First-principles data

GGA-PBE run on Fe2IrPt (P4/mmm) finished: maximum atomic magnetic moment μ_max = 2.85 μB, magnetic polarization J = 0.00 T, magnitude of the spin polarisation of the Fermi-level density of states = 0.0 %, energy change from FM to the most stable non-FM ordering = -144 meV per magnetic atom; vs experiment: FePt0.5Ir0.5 (alloy): ordered moment = 3 μB (powder, for Fe, neutron diffraction)
r²SCAN+U run on CsCoCrF₆ (C2/m) finished: maximum atomic magnetic moment μ_max = 2.63 μB, magnetic polarization J = 0.00 T, energy change from FM to the most stable non-FM ordering = -6 meV per magnetic atom
DFT-LDA run on NaCrTiO₄ (P2₁/m) finished: maximum atomic magnetic moment μ_max = 2.09 μB, magnetic polarization J = 0.00 T, energy change from FM to the most stable non-FM ordering = -57 meV per magnetic atom
r²SCAN run on TlMnFeS₃ (Ama2) finished: maximum atomic magnetic moment μ_max = 3.65 μB, magnetic polarization J = 0.00 T, energy change from FM to the most stable non-FM ordering = -429 meV per magnetic atom
r²SCAN+U run on CsCoO₂ (Fdd2) finished: maximum atomic magnetic moment μ_max = 2.70 μB, magnetic polarization J = 0.00 T, energy change from FM to the most stable non-FM ordering = -280 meV per magnetic atom; vs experiment: CsCoO2 (Cmce): ordered moment = 2.628 μB (for Co, 300 K, neutron powder diffraction)
GGA-PBE run on Gd3H2O2Cl2 (P-3m1) finished: maximum atomic magnetic moment μ_max = 6.86 μB, magnetic polarization J = 0.42 T, magnitude of the spin polarisation of the Fermi-level density of states = 38 %, energy change from FM to the most stable non-FM ordering = -24 meV per magnetic atom
r²SCAN+U run on RbCoO₂ (I4̄2d) finished: maximum atomic magnetic moment μ_max = 2.73 μB, magnetic polarization J = 0.00 T
r²SCAN run on RbFe(CO₃)₂ (R3̄) finished: maximum atomic magnetic moment μ_max = 3.96 μB, magnetic polarization J = 0.00 T, energy change from FM to the most stable non-FM ordering = -31 meV per magnetic atom
r²SCAN run on NpSc₂Hf₂Pt₅ (Cmcm) finished: maximum atomic magnetic moment μ_max = 3.42 μB, magnetic polarization J = 0.00 T, magnitude of the spin polarisation of the Fermi-level density of states = 0.0 %, energy change from FM to the most stable non-FM ordering = -28.3 meV per magnetic atom
r²SCAN+U run on MnSb₂O₆ (P321) finished: maximum atomic magnetic moment μ_max = 4.23 μB, magnetic polarization J = 0.00 T, energy change from FM to the most stable non-FM ordering = -5 meV per magnetic atom; vs experiment: ordered moment = 4.12 μB (for Mn, 6 K, neutron powder diffraction), saturation moment per atom = 0.5444 μB (trigonal chiral layered, powder, in a saturating field, 2.4 K, pulsed-field magnetisation)
r²SCAN run on Fe6NiSn (R-3m) finished: maximum atomic magnetic moment μ_max = 3.02 μB, magnetic polarization J = 1.95 T, magnitude of the spin polarisation of the Fermi-level density of states = 54 %, energy change from FM to the most stable non-FM ordering = 165 meV per magnetic atom
GGA-PBE run on ScCrO₃ (Pnma) finished: maximum atomic magnetic moment μ_max = 2.24 μB, magnetic polarization J = 0.00 T, energy change from FM to the most stable non-FM ordering = -31 meV per magnetic atom; vs experiment: ordered moment = 2.7 μB (for Cr, at 1.5 K, by neutron diffraction, on a powder)
r²SCAN+U run on Y₂NiMnO₆ (P2₁/c) finished: maximum atomic magnetic moment μ_max = 2.71 μB, magnetic polarization J = 0.54 T, energy change from FM to the most stable non-FM ordering = 5.6 meV per magnetic atom; vs experiment: ordered moment = 3.12 μB (for Mn, 10 K, neutron powder diffraction), saturation moment per atom = 0.497 μB (polycrystal, 5 K, magnetization up to 5 T)
r²SCAN run on EuBe3O4 (P-62c) (remark: the magnetic order is undecided) finished: maximum atomic magnetic moment μ_max = 6.77 μB, magnetic polarization J = 1.01 T, energy change from FM to the most stable non-FM ordering = 1 meV per magnetic atom
r²SCAN+U+rVV10 run on V2O3(OH) (P21) finished: maximum atomic magnetic moment μ_max = 1.26 μB, magnetic polarization J = 0.57 T, energy change from FM to the most stable non-FM ordering = 4 meV per magnetic atom
r²SCAN run on YFe₃Si₂ (P6/mmm) finished: maximum atomic magnetic moment μ_max = 2.29 μB, magnetic polarization J = 0.00 T, magnitude of the spin polarisation of the Fermi-level density of states = 0.0 %, energy change from FM to the most stable non-FM ordering = -91.6 meV per magnetic atom
r²SCAN+rVV10 run on Cd₂MnI₆ (P3̄1m) finished: maximum atomic magnetic moment μ_max = 4.56 μB, magnetic polarization J = 0.00 T, energy change from FM to the most stable non-FM ordering = -2 meV per magnetic atom
r²SCAN+rVV10 run on K₆MnTe₄ (P6₃mc) finished: maximum atomic magnetic moment μ_max = 4.40 μB, magnetic polarization J = 0.00 T, energy change from FM to the most stable non-FM ordering = -2 meV per magnetic atom
r²SCAN run on V2MnSi2 (P4/mbm) finished: maximum atomic magnetic moment μ_max = 3.17 μB, magnetic polarization J = 0.00 T, magnitude of the spin polarisation of the Fermi-level density of states = 0.0 %, energy change from FM to the most stable non-FM ordering = -70 meV per magnetic atom
GGA-PBEsol run on Na₃ZnMnO₅ (P1) finished: maximum atomic magnetic moment μ_max = 1.35 μB, magnetic polarization J = 0.00 T, energy change from FM to the most stable non-FM ordering = -3 meV per magnetic atom
r²SCAN run on inverse Heusler Fe₂CoSi finished: maximum atomic magnetic moment μ_max = 2.81 μB, magnetic polarization J = 1.42 T, magnitude of the spin polarisation of the Fermi-level density of states = 15 %, energy change from FM to the most stable non-FM ordering = 127 meV per magnetic atom; vs experiment: saturation moment per atom = 1.248 μB (inverse Heusler Xa (Hg2CuTi type))
r²SCAN run on La₂YbO₄I (P4/mmm) finished: maximum atomic magnetic moment μ_max = 0.87 μB, magnetic polarization J = 0.00 T, energy change from FM to the most stable non-FM ordering = -5 meV per magnetic atom
r²SCAN+U run on LiCo₆O₇ (P1) finished: maximum atomic magnetic moment μ_max = 2.74 μB, magnetic polarization J = 0.07 T, energy change from FM to the most stable non-FM ordering = -96 meV per magnetic atom
r²SCAN run on CuMnTe₂ (Pca2₁) finished: maximum atomic magnetic moment μ_max = 4.20 μB, magnetic polarization J = 0.42 T, magnitude of the spin polarisation of the Fermi-level density of states = 100 %, energy change from FM to the most stable non-FM ordering = 61 meV per magnetic atom
r²SCAN+rVV10 run on TiMn₅Cu₃Sn (Cm) finished: maximum atomic magnetic moment μ_max = 3.82 μB, magnetic polarization J = 0.00 T, magnitude of the spin polarisation of the Fermi-level density of states = 0.0 %
r²SCAN+rVV10 run on Sr₄Cu₂Fe₂O₉ (P4/mmm) finished: maximum atomic magnetic moment μ_max = 3.37 μB, magnetic polarization J = 0.00 T, energy change from FM to the most stable non-FM ordering = -199.1 meV per magnetic atom
r²SCAN run on CsGdPt₄Ga₂ (P6̄m2) finished: maximum atomic magnetic moment μ_max = 7.01 μB, magnetic polarization J = 0.00 T, magnitude of the spin polarisation of the Fermi-level density of states = 0.0 %, energy change from FM to the most stable non-FM ordering = -1 meV per magnetic atom
r²SCAN+rVV10 run on FeS (C2) finished: maximum atomic magnetic moment μ_max = 2.95 μB, magnetic polarization J = 0.00 T, magnitude of the spin polarisation of the Fermi-level density of states = 0.0 %; vs experiment: FeS (hexagonal): ordered moment = 4 μB (for Fe, neutron diffraction)
GGA-PBE run on KCr₃O₈ (C2/m) finished: maximum atomic magnetic moment μ_max = 2.04 μB, magnetic polarization J = 0.00 T, energy change from FM to the most stable non-FM ordering = -32 meV per magnetic atom
GGA-PBE run on inverse Heusler Mn₂CoGa (F4̄3m) finished: maximum atomic magnetic moment μ_max = 2.74 μB, magnetic polarization J = 0.49 T, magnitude of the spin polarisation of the Fermi-level density of states = 89 %; vs experiment: saturation moment per atom = 0.525 μB (5 K, magnetometry)
r²SCAN run on Mo5O2F13 (Cmmm) finished: maximum atomic magnetic moment μ_max = 1.67 μB, magnetic polarization J = 0.00 T, magnitude of the spin polarisation of the Fermi-level density of states = 0.0 %, energy change from FM to the most stable non-FM ordering = -62 meV per magnetic atom
r²SCAN+rVV10 run on CaMnNi4As4 (I-4m2) finished: maximum atomic magnetic moment μ_max = 3.83 μB, magnetic polarization J = 0.00 T, magnitude of the spin polarisation of the Fermi-level density of states = 0.0 %, energy change from FM to the most stable non-FM ordering = -32 meV per magnetic atom